First-principles data

GeTe in Cmcm by HSE06@PBE → calculated smallest direct gap 0.853 eV
tetragonal ordered SrHf₀.₅Ti₀.₅O₃ in No. 123, pressurized to 12 GPa by MACE-MPA-0 (machine-learned potential) → volume 12.4 Å³/atom
bcc Nb by LDA → volume 17.2 Å³/atom; vs lab value: volume 18.56 Å³/atom (diffraction)
monoclinic B₁₂GeC₂ in No. 8, uniaxial strain ∥ [001]: +1.2% by PBEsol → volume 8.1 Å³/atom
In2Ge2O7 in Fd-3m, at 2 GPa by PBEsol (remark: without LO-TO splitting) → highest zone-center phonon frequency 792 cm-1
hcp Ru by PBE+rVV10L → lowest optical phonon at the zone centre (negative if imaginary) 197.1 cm⁻¹
FeCO3 in R-3c, at 5 GPa by PBEsol (remark: without LO-TO splitting) → highest zone-center phonon frequency 1386 cm-1
trigonal SnGe₃Si₈ in No. 156, +2% uniaxial deformation along [0001], cell otherwise fixed by PBE → mean distance to the nearest neighbour 2.430 Å, shortest distance from Sn to its first shell of neighbours 2.533 Å, longest distance from Sn to its first shell of neighbours 2.652 Å
HgF2 in Fm-3m by PET-OMAD-S (machine-learned potential) → shear modulus (Hill average) 6.97 GPa, Young's modulus (Hill average) 20.46 GPa, elastic constant C11 143.8 GPa, elastic constant C12 85.24 GPa, elastic constant C44 1.00 GPa, Poisson's ratio (Hill average) 0.468
Cs2Sn2Cl3I3 in P-4m2 by r²SCAN → calculated smallest direct gap 0.937 eV
3R-GaSe, -1.6% (0001) biaxial strain by PBE+D3(BJ) → volume 24.0 Å³/atom; vs lab value: unstrained GaSe (P63/mmc): volume 24.13 Å³/atom (diffraction)
BiLuO3 in P3m1 by MACE-MPA-0 (machine-learned potential) → shear modulus (Hill average) 21.16 GPa, Young's modulus (Hill average) 60.52 GPa, elastic constant C11 198.0 GPa, elastic constant C12 151.9 GPa, elastic constant C13 106.7 GPa, elastic constant C33 180.5 GPa
tetragonal Ba₃ZrHf₂O₉ in No. 123 by LDA (remark: doubtful: it includes the strain energy of another functional's geometry) → formation energy -3.69 eV/atom
Sn3P2S3 in P-62m by PBE → calculated band gap 0.00 eV
hexagonal ordered MoS₀.₅Se₁.₅ in No. 187 by LDA (remark: doubtful: it includes the strain energy of another functional's geometry) → energy relative to the P3m1 order 0.996 meV/atom
trigonal TaSiC₂ in No. 156 by LDA → density of states within about 0.2 eV of the Fermi level 0.227 states/eV per atom
ZrN in P63/mmc, -1.5% biaxial strain in the (11-20) plane by SCAN → volume 11.8 Å³/atom; vs lab value: unstrained ZrN (Fm-3m): volume 11.99 Å³/atom (diffraction)
rock-salt NaBr, +1.2% (001) biaxial strain by PET-OMat-S+D3(BJ) (machine-learned potential) → energy relative to the unstrained cell 1.168 meV/atom, mean in-plane stress, positive in tension 0.579 GPa
3C-SiC in F-43m by GW (G₀W₀@LDA) → calculated smallest direct gap 5.681 eV; vs lab value: smallest direct gap 6.0 eV (3C, 298 K)
tetragonal BaIn₂ in No. 129, uniaxial strain ∥ [110]: -4.5% by RPBE → lowest optical phonon at the zone centre (negative if imaginary) 44.80 cm⁻¹
trigonal ordered Zr₀.₅Ti₀.₅N in No. 156, -0.5% (0001) biaxial strain by LDA → volume 10.3 Å³/atom
InGaSe2Te in R3m, at 1 GPa by PBE+D3(BJ) → volume 23.9 Å³/atom
NaBiZr2O6 in P4/mmm by PBE → density 5.974 g/cm³, mean distance to the nearest neighbour 2.230 Å, lattice constant a 4.127 Å, lattice constant c 8.331 Å, mean distance from the Na site to its 12 nearest neighbours 3.053 Å
Mo4S7Se in Pm by GLLB-SC → calculated band gap 1.18 eV
rhombohedral ScBi₂GaO₆ in No. 146 by PET-OMat-S (machine-learned potential) → shear modulus (Hill average) 43.54 GPa, Young's modulus (Hill average) 114.3 GPa, elastic constant C11 205.4 GPa, elastic constant C12 107.9 GPa, elastic constant C13 46.08 GPa, elastic constant C33 141.2 GPa
tetragonal AgCu in No. 123, +3% uniaxial deformation along [001], cell otherwise fixed by PBEsol → density of states within about 0.2 eV of the Fermi level 0.282 states/eV per atom, mean Fermi velocity 10.05 10⁵ m/s
monoclinic ordered W₀.₂₅Mo₀.₇₅SeTe in No. 6 by rev-vdW-DF2 → mean electron effective mass 0.55 m_e
Ta3S4 in C2/m, -1% uniaxial strain along [100] by PBE → calculated band gap 0.00 eV
monoclinic GeSi₂O₆ in No. 5, +2% (001) biaxial strain by PBEsol → volume 13.5 Å³/atom
calcite-type ScBO₃ by r²SCAN → formation energy -3.28 eV/atom
HfZr3O8 in C222, -1.5% biaxial strain in the (100) plane by LDA (remark: doubtful) → hole mass (harmonic mean over directions) 1.072 m_e
rhombohedral ordered Ge₀.₂Si₀.₈ in No. 160, uniaxial strain ∥ [0001]: +2% by GFN1-xTB (tight binding) → energy relative to the unstrained cell 3.672 meV/atom, uniaxial stress, positive in tension 2.612 GPa